| Formula | Space group | System | Theory | Remark | Result | experimental value |
|---|---|---|---|---|---|---|
| AgNCO | Cmcm | - | r2SCAN+rVV10 | - | a-axis length 3.564 Å; unit-cell edge length b 10.99 Å; lattice constant c 5.843 Å | a = 3.88, b = 10.752, c = 5.804 Å (crystal structure redetermination, on the paper's own axes) |
| fcc Ir | Fm-3m | Ge on a lattice site, on 1 of 27 sublattice sites | DFT (r2SCAN) | - | a-axis length 3.845 Å; doped-site bond distance d_avg, averaged over the 12 nearest neighbours 2.711 Å; lattice volume change on a per-atom basis 0.057 % | - |
| VTi₂Ge₆ | C222 | - | DFT (r2SCAN) | - | a-axis length 4.861 Å; unit-cell edge length b 8.449 Å; lattice constant c 6.705 Å; theoretical density 7.024 g/cm3; average nearest-neighbor distance ⟨dNN⟩ 2.624 Å; shortest interatomic contact 2.618 Å | - |
| Ga₅PtU | P4/mmm | - | DFT (PBEsol) | not the ground state | a-axis length 4.293 Å; lattice constant c 6.730 Å | a = 4.341, c = 6.813 Å (HoGa5Co type) |
| ZnBeSi₂P₄ | I-4 | Bi-on-Zn substitution, on 1 of 5 sublattice sites | DFT (r2SCAN) | - | a-axis length 5.283 Å; lattice constant c 10.42 Å; doped-site bond distance d_avg, averaged over the 4 nearest neighbours 2.697 Å; lattice volume change on a per-atom basis 2.404 % | - |
| AlWO₄ | C2/m | As-on-Al substitution, on 1 of 8 sublattice sites | DFT (r2SCAN) | doubtful: the cells may differ in a second way, such as a distortion that only some of them made, so their differences needn't come from the stated change | a-axis length 9.206 Å; unit-cell edge length b 5.739 Å; lattice constant c 4.601 Å; doped-site bond distance d_avg, averaged over the 6 nearest neighbours 2.076 Å; lattice volume change on a per-atom basis 2.242 % | - |
| CrB-type WB | - | Mo-on-W substitution, on 1 of 14 sublattice sites | DFT (r2SCAN) | - | a-axis length 3.160 Å; unit-cell edge length b 8.456 Å; lattice constant c 3.096 Å; doped-site bond distance d_avg, averaged over the 7 nearest neighbours 2.353 Å; lattice volume change on a per-atom basis -0.041 % | - |
| Sc2Pt5Ge | Pbam | Zr substituting for Sc, 1 in 8 | DFT (r2SCAN) | - | a-axis length 5.668 Å; unit-cell edge length b 11.36 Å; lattice constant c 3.991 Å; doped-site bond distance d_avg, averaged over the 12 nearest neighbours 2.852 Å; lattice volume change on a per-atom basis 0.579 % | - |
| Cs2Al2P2O9 | P-1 | - | DFT (r2SCAN) | - | a-axis length 4.928 Å; unit-cell edge length b 7.147 Å; lattice constant c 8.082 Å | - |
| Fe₉HfSc₂ | R-3m | - | DFT (PBEsol) | - | a-axis length 4.762 Å; lattice constant c 23.54 Å | - |
| InSb-IV | Cmcm | Mo-on-In substitution (site 1 of 2), on 1 of 12 sublattice sites | DFT (PBEsol) | - | a-axis length 5.971 Å; unit-cell edge length b 6.161 Å; lattice constant c 17.19 Å; doped-site bond distance d_avg, averaged over the 8 nearest neighbours 3.021 Å; lattice volume change on a per-atom basis -3.269 % | - |
| Cu₂MgCa₂ | P-3m1 | Al-on-Mg substitution, on 1 of 6 sublattice sites | DFT (r2SCAN) | - | a-axis length 4.340 Å; lattice constant c 8.037 Å; doped-site bond distance d_avg, averaged over the 6 nearest neighbours 2.487 Å; lattice volume change on a per-atom basis -0.826 % | - |
| Pd₂Pt₆Ca₂P | Cm | - | DFT (r2SCAN) | - | a-axis length 5.344 Å; unit-cell edge length b 17.41 Å; lattice constant c 4.253 Å | - |
| D022 Pd₃Ta | I4/mmm | Re-on-Pd substitution (site 2 of 2), with 3.7% rhenium | DFT (r2SCAN) | - | a-axis length 3.921 Å; lattice constant c 7.924 Å; doped-site bond distance d_avg, averaged over the 12 nearest neighbours 2.772 Å; lattice volume change on a per-atom basis 0.319 % | - |
| Ga₂PtBa | R-3m | - | DFT (r2SCAN) | - | a-axis length 4.300 Å; lattice constant c 18.10 Å | - |
| ZrCuCsSe₃ | Cmcm | - | DFT (r2SCAN) | - | a-axis length 3.930 Å; unit-cell edge length b 16.11 Å; lattice constant c 10.26 Å | a = 3.903 Å (153 K, on the paper's own axes) |